Calculated properties

Task: estimate the HSE12 result for Lu₂Se₃ (space group P2₁/m).
Answer: calculated direct band gap 1.965 eV and energy relative to the R3̄c phase 64.73 meV per atom

In the lab, CaO (Fm-3m) shows a smallest direct gap of 7.08 eV (assigned to Γ though others put the least direct gap at X, at an unstated temperature).
Task: estimate the HSEsol result for CaO (space group P6₃/mmc).
Answer: calculated direct band gap 4.400 eV

In experiments on ZnIn2Se4 (alloy, I-42m), the smallest direct gap is 1.82 eV.
Q: What does mBJ give for ZnIn₂Se₄ (space group P4̄2m)?
A: The calculated direct band gap is 1.893 eV.

Task: estimate the HSE06 result for RbMgAuS₂ (space group Cmme).
Answer: calculated direct band gap 3.087 eV

Q: What does r2SCAN0 give for Ti3N4 (space group R-3m)?
A: The calculated direct band gap is 1.479 eV.

Q: What does r2SCAN50 give for SnHfSi₂O₈ (space group C2/m) (at the lattice parameters of SnGeSi₂O₈)?
A: The calculated direct band gap is 9.171 eV.

Task: estimate the r2SCAN result for KBa₂PO (space group P4/mmm).
Answer: calculated direct band gap 0.825 eV

Experimentally, Al0.8In0.2N (alloy, P63mc) has a band gap of 4.44 eV (film, in the basal plane, 300 K, spectroscopic ellipsometry).
Q: What does PBEsol give for InAl₄N₅ (space group Imm2)?
A: The calculated direct band gap is 2.168 eV.

When ZnAl2Se4 (I-4) is measured, the band gap is 3.52 eV (13 K, optical energy gap).
Task: estimate the GW (G0W0 from PBEsol) result for ZnAl₂Se₄ (space group I4̄).
Answer: calculated direct band gap 3.497 eV

Task: estimate the M06-SX result for Zn₂GaPN₄ (space group I4̄) (+3% isotropic strain within the (001) plane).
Answer: calculated direct band gap 4.589 eV

Task: estimate the r2SCAN+SOC result for KNaS (space group Pnma).
Answer: calculated direct band gap 2.012 eV

Q: What does vdW-DF-cx give for NaMgZnBO3Br2 (space group R3)?
A: The calculated direct band gap is 4.166 eV.

Task: estimate the DD-PBE0 result for MgAgGaSe2S (space group P1).
Answer: calculated direct band gap 1.760 eV

Task: estimate the WC result for Al₃AsSb₂ (space group P3m1) (-2.4% isotropic strain within the (0001) plane).
Answer: calculated direct band gap 0.451 eV

When unstrained Ba2ScTaO6 (Fm-3m) is measured, the band gap is 4.66 eV (powder, diffuse reflectance).
Task: estimate the WC result for Ba₂ScTaO₆ (space group I4/m) (at the lattice parameters of Sr₂ScTaO₆).
Answer: calculated direct band gap 3.106 eV

In the lab, PtS (P42/mmc) at ambient pressure shows an optical gap of 0.8 eV (300 K, direct).
Q: What does HSE06 give for cooperite (PtS) (pressure: 3 GPa)?
A: The calculated direct band gap is 1.829 eV.